First-principles data

Q: What does r2SCAN give for Cl2La2OPb2S3 in Pm, No. 6?
A: The atomic volume is 30.5 A^3/atom.

Task: estimate the PBEsol result for KLiCdSe2 (potassium lithium cadmium selenide) in P3m1, No. 156 (remark: doubtful).
Answer: static ε_r 9.4

Q: What does r2SCAN give for CaLaPdZn2 in Imm2 (+1.2% biaxial strain in the (100) plane)?
A: The lowest optical phonon frequency at Γ (imaginary shown as negative) is 73.00 1/cm.

Measurements on PtSbY (F-43m) find a volume of 23.05 Å³/atom (diffraction).
Q: What does PET-OMAD-S (machine-learned potential) give for half-Heusler PtSbY?
A: The atomic volume is 23.2 A^3/atom.

Q: What does GFN1-xTB (tight binding) give for Ge5Si in P2_1, No. 4?
A: The incompressibility is 59 GPa.

Q: What does PBEsol give for Cu2TiSe3 (copper titanium selenide) in C2/m, No. 12?
A: The atomic volume is 18.7 A^3/atom.

Task: estimate the GFN1-xTB (tight binding) result for Ga3AlN4 in Amm2 (-1.5% uniaxial strain along [001]).
Answer: atomic volume 12.7 A^3/atom

Task: estimate the r2SCAN+rVV10+SOC result for AsBe2Ge2P3 in C2, No. 5.
Answer: calculated E_g 0.95 eV